formula	symmetry	system	method	remark	result	experiment
Be8B2Cl5F17	Pm	-	r2SCAN meta-GGA	-	calculated minimum direct energy gap 5.47 eV	-
Y2Te2Se	R-3m	-	HSE06 hybrid DFT	-	calculated minimum direct energy gap 1.85 eV; calculated band gap in the presence of spin-orbit coupling 0.95 eV	-
BeAu2O3(OH)F	P21/m	-	HSE06 hybrid DFT	-	calculated minimum direct energy gap 3.05 eV; calculated band gap in the presence of spin-orbit coupling 3.12 eV	-
monoclinic LaBiOS2	-	-	HSE06 hybrid DFT	-	calculated minimum direct energy gap 1.25 eV	LaBiOS2 (layered BiS2-type, P4/nmm): band gap 1.1 eV (ceramic, 300 K, ultraviolet photoemission)
LiCuCdGeS4	Pc	-	HSE06 hybrid DFT	-	calculated minimum direct energy gap 2.50 eV; calculated band gap in the presence of spin-orbit coupling 2.50 eV	-
CdIn2SnN4	Pmc21	-	HSE06 hybrid DFT	-	calculated minimum direct energy gap 0.65 eV; calculated band gap in the presence of spin-orbit coupling 0.65 eV	-
Au2Si9O19	Cmcm	-	HSE06 hybrid DFT	-	calculated minimum direct energy gap 4.34 eV; calculated band gap in the presence of spin-orbit coupling 4.07 eV; density ρ 2.61 g/cm^3; formation energy with respect to competing phases 50 meV atom⁻¹	-
scandium chromate (Sc2Cr3O12)	P-1	-	HSE06 hybrid DFT	-	calculated minimum direct energy gap 3.83 eV	-
BeB12N2	R-3m	-	HSE06 hybrid DFT	-	calculated minimum direct energy gap 3.82 eV	-
KAuIn2SeS3	P3m1	-	HSE06 hybrid DFT	-	calculated minimum direct energy gap 1.86 eV; calculated band gap in the presence of spin-orbit coupling 1.68 eV	-
chalcopyrite InAlAs2	-	-	HSE06 hybrid DFT	-	calculated minimum direct energy gap 1.58 eV; calculated band gap in the presence of spin-orbit coupling 1.48 eV	-
Sr4La2Bi2Mg3NiTa2Sb2O24	P-1	-	r²SCANh	-	calculated minimum direct energy gap 4.65 eV; density ρ 7.14 g/cm^3; formation energy with respect to competing phases 18 meV atom⁻¹	-
lithium tellurate (Li2TeO4)	Pbcn	-	r²SCAN+rVV10	-	calculated minimum direct energy gap 3.07 eV	-
Mg2Zn3O5	Pna21	-	HSE06 hybrid DFT	-	calculated minimum direct energy gap 3.58 eV; density ρ 4.54 g/cm^3; formation energy with respect to competing phases 31 meV atom⁻¹	Zn0.6Mg0.4O (alloy, wurtzite, P63mc): optical gap 4.35 eV (film, 298 K, approximate, excitonic absorption edge, barrier layers, optical transmittance)
HfZr2O6	P42/nmc	-	HSE06 hybrid DFT	-	calculated minimum direct energy gap 5.86 eV	-
copper(I) tetrabromoaluminate (CuAlBr4)	P-42c	-	HSE06 hybrid DFT	-	calculated minimum direct energy gap 4.11 eV	optical gap 4.39 eV (powder, diffuse reflectance onset)
ZnBeSe2	Pmc21	-	HSE06 hybrid DFT	-	calculated minimum direct energy gap 3.47 eV; calculated band gap in the presence of spin-orbit coupling 3.37 eV	-
silica (SiO2)	I-42d	-	HSE06 hybrid DFT	-	calculated minimum direct energy gap 7.47 eV	SiO2 (P42/mnm): optical gap 8.75 eV (single crystal, 290 K, optical absorption threshold)
Mo3ReAsTe7	Pm	-	r²SCANh	-	calculated minimum direct energy gap 0.35 eV; density ρ 7.12 g/cm^3	-
Ca2Be(SO4)F4	Amm2	-	HSE06 hybrid DFT	-	calculated minimum direct energy gap 8.92 eV	-
ZnV3O8	C2/m	-	r²SCAN+U	-	calculated minimum direct energy gap 1.64 eV	-
BeInAl2AsSe4	P1	-	HSE06 hybrid DFT	-	calculated minimum direct energy gap 2.93 eV; calculated band gap in the presence of spin-orbit coupling 2.84 eV	-
Ruddlesden–Popper SrPr2Al2O7	-	-	HSE06 hybrid DFT	4f levels left out	calculated minimum direct energy gap 4.96 eV	-
Sn2GeWSe5	Pc	-	HSE06+D3	-	calculated minimum direct energy gap 1.29 eV; calculated band gap in the presence of spin-orbit coupling 1.21 eV; density ρ 7.05 g/cm^3; formation energy with respect to competing phases 47 meV atom⁻¹	-
GeNCl	R3m	-	HSE06 hybrid DFT	-	calculated minimum direct energy gap 2.04 eV	-
magnesium selenide (MgSe)	P63/mmc	-	HSE06 hybrid DFT	-	calculated minimum direct energy gap 3.51 eV; calculated band gap in the presence of spin-orbit coupling 2.92 eV	MgSe (zinc blende, F-43m): band gap 4.05 eV (300 K); MgSe (zincblende, F-43m): band gap 4.0 eV
AgInTe2	I-42d	-	HSE06 hybrid DFT	-	calculated minimum direct energy gap 0.99 eV; calculated band gap in the presence of spin-orbit coupling 0.76 eV	smallest direct gap 1.12 eV (300 K, absorption), band gap 0.97 eV (chalcopyrite, 300 K)
YSc3O6	Ia-3	-	HSEsol	-	calculated minimum direct energy gap 5.46 eV; calculated band gap in the presence of spin-orbit coupling 5.41 eV; density ρ 4.32 g/cm^3; formation energy with respect to competing phases 34 meV atom⁻¹	-
Ag2CuAsO4	P1	-	HSE06 hybrid DFT	-	calculated minimum direct energy gap 1.69 eV; calculated band gap in the presence of spin-orbit coupling 1.05 eV	-
TiWO5	Pnma	-	r²SCAN+U	-	calculated minimum direct energy gap 2.86 eV	-
Nb7VO20	Immm	no spin	r2SCAN meta-GGA	-	calculated minimum direct energy gap 2.31 eV	-
PKU-5 (Al4B6O15)	-	-	HSE06 hybrid DFT	-	calculated minimum direct energy gap 8.01 eV	-